Zr6TiV3Ag2 in I4mm / r2SCAN (remark: doubtful) / density of states N(E) averaged over approximately E_F ± 0.4 eV: 0.848 states/eV per atom / spin polarization P close to the Fermi level: -18.92 % / maximum local spin moment: 2.525 μ_B
RuCo2NiPtAl5 in Amm2 / PBEsol / theoretical VBM–CBM gap: 0.0 eV
RuPdAs in F-43m, on the lattice of RuPdP / MS1 / density of states N(E) averaged over approximately E_F ± 0.2 eV: 0.338 states/eV per atom / average Fermi velocity: 8.244 10⁵ m/s
CsRbCdFeH6 in P3m1 / PBEsol / Hill shear modulus: 13.05 GPa / modulus of elasticity (Hill average): 33.02 GPa / elastic constant C11: 33.69 GPa / elastic constant C12: 14.36 GPa / elastic constant C13: 0.52 GPa
Ca3MgZn2N2Bi2 in Pm / LDA / density of states N(E) averaged over approximately E_F ± 0.2 eV: 0.111 states/eV per atom
C16H4F10N4 in P-1, at 2 GPa / rev-vdW-DF2 / theoretical VBM–CBM gap: 2.0 eV
Fe2TeS6 in P42/mnm / rSCAN / magnetic moment per atom: 0.7 μ_B/atom
In5GaS8 in I-4 / HSE06 / theoretical VBM–CBM gap: 0.0 eV
Fe7Pt in P4/mmm / r2SCAN / volume per atom: 12 Å³/atom
HgAl2O4 in P-42m / r2SCAN / bulk modulus B_0: 112 GPa
Sr2CuO2Cl2 in I4/mmm, +2% uniaxial strain along [110] / r2SCAN / theoretical VBM–CBM gap: 0.0 eV; vs expt.: unstrained Sr2CuO2Cl2 (I4/mmm): optical gap 2.0 eV (roughly, at the peak of the charge-transfer exciton, at an unstated temperature, from the optical absorption spectrum)
CsAuHgTe2 in Cmme / r2SCAN / volume per atom: 38 Å³/atom
K2BaIrO4 in I-4m2, +2% biaxial strain in the (001) plane, other dimensions held / HSE06 (remark: doubtful: two programs disagree under PBEsol) / theoretical VBM–CBM gap: 2.4 eV
MgBeZn2O4 in I-42m / r2SCAN / formation energy per atom: -2.3 eV/atom
Cs3InF6 in I4/mmm, on the lattice of Cs3TlF6 / PBEsol / median optical excitation energy: 12.88 eV
CdZn5S4Te2 in R3 / Stillinger-Weber (force field) / Hill shear modulus: 35.83 GPa / modulus of elasticity (Hill average): 94.11 GPa / elastic constant C11: 144.1 GPa / elastic constant C12: 69.00 GPa / elastic constant C13: 51.71 GPa / elastic constant C33: 127.7 GPa
beta-MoSi2 in P6222, -1.5% uniaxial strain along [11-20] / mTASK / theoretical lowest direct bandgap: 0.835 eV
Mo2CrRhN in P4/mmm / PBEsol / density of states N(E) averaged over approximately E_F ± 0.2 eV: 0.984 states/eV per atom / spin polarization P close to the Fermi level: -3.62 % / maximum local spin moment: 0.845 μ_B / MAE per atom (> 0 for easy axis): -0.026 meV atom⁻¹ / E_MCA/V (easy axis positive): -0.341 MJ/m³ / local orbital moment on the most magnetic species: 0.005 μ_B
TaNbN in P4/nmm / PET-OMat-S (machine-learned potential) / softest optical mode frequency at q = 0 (negative if unstable): 87.76 cm-1
LaAu in R-3m / PET-OMat-S (machine-learned potential) (remark: doubtful: it relaxed to a cell whose proportions differ from the given one's by over 8%) / volume per atom: 30 Å³/atom
Zr8Cu2AsP in P4/m, at 10 GPa / r2SCAN / theoretical VBM–CBM gap: 0.0 eV
K2H2Te in C2/c / AM05 / bulk modulus B_0: 13 GPa
TaNb5C6 in R32, -1% biaxial strain in the (0001) plane / r2SCAN / volume per atom: 13 Å³/atom
SbSe2 in Pa-3 / LDA (remark: doubtful: it includes the strain energy of another functional's geometry) / formation energy per atom: 0.0 eV/atom
KScIn2Br6 in R3, R3 order with 70% unlike pairs / r2SCAN (remark: doubtful: a label or description may not fit the structure that was computed) / relative energy taking the R3 atomic ordering with 100% unlike-species pairs as zero: 1.414 meV atom⁻¹
In2Si2S5O in Cm / PBEsol+D3(BJ) / harmonic mean of the directional hole effective masses: 0.719 m_0
LaCu3As2 in P-3m1 / PET-OMat-S (machine-learned potential) (remark: without LO-TO splitting) / highest-frequency Γ mode without LO–TO splitting: 193 cm-1
Co2PtNi2Al5 in P4/mmm / r2SCAN / volume per atom: 12 Å³/atom
α′-Ag3In in Pm-3m, +3.6% uniaxial strain along [111] / MVS / theoretical VBM–CBM gap: 0.0 eV
TaSn2Pt2Se10 in P-3m1, -0.8% uniaxial strain along [1-100] / SCAN+rVV10 / density of states N(E) averaged over approximately E_F ± 0.4 eV: 0.190 states/eV per atom
CrInAl2 in I4/mmm / PET-OMat-S (machine-learned potential) / bulk modulus B_0: 85 GPa
Y6Si2PTe3 in C2/m, +3% biaxial strain in the (001) plane / r2SCAN / unit-cell edge length a: 19.18 angstrom / length of lattice vector b: 4.327 angstrom / c: 8.436 angstrom / calculated density: 4.953 g cm⁻³ / average nearest-neighbour interatomic distance: 2.955 angstrom / minimum first-shell coordination distance d_min of Si: 2.875 angstrom